DFT results

NiIrGa [No. 156] / r2SCAN meta-GGA / average volume per atom 13 Å^3/atom
PuWB3 [No. 11] / r2SCAN meta-GGA / average volume per atom 11 Å^3/atom
K2ThSe3 [No. 12] / r²SCAN+rVV10 / average volume per atom 32 Å^3/atom
RbKSnO3 [No. 15] / r2SCAN meta-GGA / average volume per atom 19 Å^3/atom
HoErNCl3 [C2/m] / r²SCAN+rVV10 / average volume per atom 22 Å^3/atom
BaGa2Po4 [I422] / r²SCAN+rVV10 / average volume per atom 37 Å^3/atom
ScAg3Al2 [No. 194] / r2SCAN meta-GGA / average volume per atom 18 Å^3/atom
SrZnGe [P-6m2] / r2SCAN meta-GGA / average volume per atom 25 Å^3/atom
LaSc(AsO4)2 [No. 164] / r2SCAN meta-GGA / average volume per atom 15 Å^3/atom
TaW2 [No. 164] / r2SCAN meta-GGA / average volume per atom 16 Å^3/atom
LiAg2PdBr6 [No. 1] / r²SCAN+rVV10 / average volume per atom 26 Å^3/atom
AlPO4 [No. 46] / r2SCAN meta-GGA / average volume per atom 18 Å^3/atom [expt.: AlPO4 (P3121): volume 12.86 Å³/atom (diffraction)]
Rb2KScBr6 [No. 14] / r²SCAN+rVV10 / average volume per atom 35 Å^3/atom
Sr4OI6 [No. 186] / r²SCAN+rVV10 / average volume per atom 35 Å^3/atom [expt.: volume 35.77 Å³/atom (150 K, diffraction)]
BaBi15Ti12O48 [P1] / r2SCAN meta-GGA / average volume per atom 13 Å^3/atom
HfPdPt [No. 164] / r2SCAN meta-GGA / average volume per atom 17 Å^3/atom
KGeICl2 [No. 11] / r²SCAN+rVV10 / average volume per atom 31 Å^3/atom
C8H14N4O4S2Zn [C2/c] / r²SCAN+rVV10 / average volume per atom 11 Å^3/atom
Mg2Ru5B4 [Pbam] / r2SCAN meta-GGA / average volume per atom 11 Å^3/atom [expt.: volume 11.25 Å³/atom (diffraction)]
MgNi4In8 [No. 139] / r2SCAN meta-GGA / average volume per atom 18 Å^3/atom
Ag4GaAl2 [No. 156] / r2SCAN meta-GGA / average volume per atom 17 Å^3/atom
C13H11N3O2S [No. 2] / r²SCAN+rVV10 / average volume per atom 10 Å^3/atom
BaAu2In [No. 62] / r2SCAN meta-GGA / average volume per atom 27 Å^3/atom
Nb4V2Si5 [No. 72] / r2SCAN meta-GGA / average volume per atom 15 Å^3/atom
SrNpO3 [Imma] / r2SCAN meta-GGA / average volume per atom 16 Å^3/atom
Ta2FeB2 [No. 65] / r2SCAN meta-GGA / average volume per atom 11 Å^3/atom
LiCoP3O9 [No. 19] / r²SCAN+U / average volume per atom 11 Å^3/atom
Y2Pt9Zn [No. 123] / r2SCAN meta-GGA / average volume per atom 16 Å^3/atom
ScRuRh2B [No. 123] / r2SCAN meta-GGA / average volume per atom 14 Å^3/atom
ScIr5Ga4 [P4/mmm] / r2SCAN meta-GGA / average volume per atom 14 Å^3/atom
Ni8PtAs2 [No. 8] / r2SCAN meta-GGA / average volume per atom 12 Å^3/atom
TaVCo [No. 38] / r2SCAN meta-GGA / average volume per atom 14 Å^3/atom